Computed values

* ZrSiS (P4/nmm), on the r2SCAN structure: RPA bulk modulus 141 GPa; vs expt.: bulk modulus 141 GPa (tetragonal PbFCl-type, high-pressure synchrotron XRD)
* BaFe2Se3 (Pnma): RPBE volume 27.2 Å³ per atom; vs expt.: volume 25.21 Å³/atom (300 K, diffraction)
* LaOs$_{2}$ (P6$_{3}$/mmc, No. 194): r2SCAN, corrected for spin-orbit coupling formation energy -0.08 eV per atom
* HgCl$_{2}$ (Pnma, No. 62): GGA-PBE (remark: it relaxed far from the starting structure) formation energy -0.66 eV per atom; vs expt.: formation enthalpy -230.1 kJ/mol (orthorhombic, 298 K)
* orthorhombic SrPbO$_{3}$: BEEF-vdW formation energy -1.76 eV per atom; vs expt.: formation enthalpy -949.4 kJ/mol (powder, 298.15 K, isoperibol solution calorimetry in 6M HCl)
* BaGd$_{2}$ZnO$_{5}$ (Pnma, No. 62): HSE06+D3 lattice constant a 12.339 Å, lattice constant b 5.707 Å, lattice constant c 7.074 Å; vs expt.: a = 12.497, b = 5.776, c = 7.16 Å (diffraction, on the paper's own axes)
* Na$_{3}$AlF$_{6}$ (P2$_{1}$/c, No. 14): revPBE volume 13.0 Å³ per atom; vs expt.: volume 11.79 Å³/atom (295 K, diffraction)
* Hf$_{5}$Sn$_{3}$ (P6$_{3}$/mcm, No. 193): PBE0 formation energy -0.47 eV per atom
* CrS (C2/c, No. 15): PBE+U volume 18.3 Å³ per atom; vs expt.: CrS (P63/mmc): volume 14.81 Å³/atom (diffraction)
* L12 YPt$_{3}$: r2SCAN meta-GGA lattice constant a 4.096 Å; vs expt.: a = 4.069 Å (X-ray diffraction)
* Cs$_{2}$HgSe$_{2}$ (Pbam, No. 55): HSE06+D3 formation energy -1.02 eV per atom
* AlB2-type TbB$_{2}$: BEEF-vdW formation energy -0.55 eV per atom
* Ba$_{2}$SmInTe$_{5}$ (Cmc2$_{1}$, No. 36), structure from r2SCAN with the rVV10 vdW correction: r2SCAN0 (remark: 4f levels left out) theoretical band gap 2.19 eV
* MgO (Fm$\bar{3}$m, No. 225), geometry optimized with r2SCAN: G0W0 from PBE theoretical band gap 7.63 eV; vs expt.: band gap 7.8 eV
* Tl$_{2}$CdSnSe$_{4}$ (I$\bar{4}$2m, No. 121): GGA-PBEsol lattice constant a 7.973 Å, lattice constant c 6.821 Å; vs expt.: a = 8.049, c = 6.857 Å (polycrystal, powder X-ray diffraction)
* cubic Rb$_{2}$S: revTPSS theoretical band gap 2.31 eV